Calculated properties

tetragonal Sr2P (space group No. 139) was studied in DFT (r2SCAN), where its magnetic moment equals 0.00 μ_B/atom.

Within r2SCAN+rVV10, rhombohedral VSiSe3 (space group No. 148) is found to have a magnetic moment of 0.00 μ_B/atom.

Within DFT (r2SCAN), monoclinic ZnCr2Ge (space group No. 12) is found to have a magnetic moment of 0.00 μ_B/atom.

Within DFT (r2SCAN), monoclinic In5TlS8 (space group No. 12) is found to have a magnetic moment of 0.00 μ_B/atom.

Within r2SCAN+U, trigonal CrPtZnO3 (space group No. 156) (remark: the magnetic order is undecided) is found to have a magnetic moment of 0.05 μ_B/atom.

Within DFT (r2SCAN), CaMgRh2O5 (space group Cmcm) is found to have a magnetic moment of 0.00 μ_B/atom.

Within DFT (r2SCAN), tetragonal Zr3Nd2N3 (space group No. 123) (remark: 4f moments left out) is found to have a magnetic moment of 0.00 μ_B/atom.

Within r2SCANh, orthorhombic VBiO4 (space group No. 40) is found to have a magnetic moment of 0.00 μ_B/atom.

MgIn2Ga (space group P21/m) was studied in DFT (r2SCAN), where its magnetic moment equals 0.00 μ_B/atom.

orthorhombic SnTi2O4 (space group No. 51) was studied in r2SCAN+U+rVV10 (remark: the magnetic order is undecided), where its magnetic moment equals 0.02 μ_B/atom.

triclinic ZnLaSiSb (space group No. 1) was studied in r2SCAN+rVV10, where its magnetic moment equals 0.00 μ_B/atom.

trigonal Sn2Bi2Te5 (space group No. 164) was studied in r2SCAN+rVV10, where its magnetic moment equals 0.00 μ_B/atom.

trigonal V2Si3C3H2S4 (space group No. 156) was studied in DFT (r2SCAN) (remark: the magnetic order is undecided), where its magnetic moment equals 0.00 μ_B/atom.

orthorhombic Cd2Cu2O5 (space group No. 33) was studied in DFT (r2SCAN), where its magnetic moment equals 0.00 μ_B/atom.

orthorhombic ZnMn2Sb2 (space group No. 38) was studied in DFT (r2SCAN), where its magnetic moment equals 0.00 μ_B/atom.

cubic Al5Ni6Zr2 (space group No. 200) was studied in revTPSS, where its magnetic moment equals 0.00 μ_B/atom.

Within DFT (r2SCAN), orthorhombic Co3C2 (space group No. 62) is found to have a magnetic moment of 0.00 μ_B/atom.

Within r2SCAN+rVV10, triclinic CuTl2LiSiTe4 (space group No. 1) is found to have a magnetic moment of 0.00 μ_B/atom.

Lu2SnO4 (space group P21/c) was studied in r2SCAN+rVV10, where its magnetic moment equals 0.00 μ_B/atom.

tetragonal Nb4Si (space group No. 129) was studied in DFT (r2SCAN), where its magnetic moment equals 0.00 μ_B/atom.

orthorhombic RuAu2O5 (space group No. 55) was studied in DFT (r2SCAN), where its magnetic moment equals 0.00 μ_B/atom.

Within r2SCAN+U+rVV10, hexagonal MnFeO3H (space group No. 186) is found to have a magnetic moment of 0.00 μ_B/atom.

Within r2SCANh, monoclinic TeO3 (space group No. 15) is found to have a magnetic moment of 0.00 μ_B/atom.

Within r2SCAN+U, CuFe2O4 (space group P-1) is found to have a magnetic moment of 0.00 μ_B/atom. When CuFe2O4 (inverse spinel, Fd-3m) is measured, the saturation moment per atom is 0.186 μB.

Ga2CrO5 (space group P2/m) was studied in r2SCAN+U+rVV10 (remark: the magnetic order is undecided), where its magnetic moment equals 0.25 μ_B/atom.

Within r2SCAN+rVV10, rhombohedral Ag2TlIO6 (space group No. 148) is found to have a magnetic moment of 0.00 μ_B/atom.

tetragonal Hf2GeN4 (space group No. 91) was studied in DFT (r2SCAN), where its magnetic moment equals 0.00 μ_B/atom.

Within DFT (r2SCAN), orthorhombic WHfBaO6 (space group No. 33) is found to have a magnetic moment of 0.00 μ_B/atom.

Within DFT (r2SCAN), orthorhombic SnMnFe2 (space group No. 63) is found to have a magnetic moment of 2.16 μ_B/atom. In the lab, SnMnFe2 (P63/mmc) shows a saturation moment per atom of 1.468 μB (polycrystal, 10 K).

In2Ta2O5 (space group Amm2) was studied in DFT (r2SCAN), where its magnetic moment equals 0.00 μ_B/atom.

triclinic PtNi2CuO5 (space group No. 2) was studied in r2SCAN+U, where its magnetic moment equals 0.00 μ_B/atom.

Within DFT (r2SCAN), monoclinic VZr2Si (space group No. 11) (remark: the magnetic order is undecided) is found to have a magnetic moment of 0.00 μ_B/atom.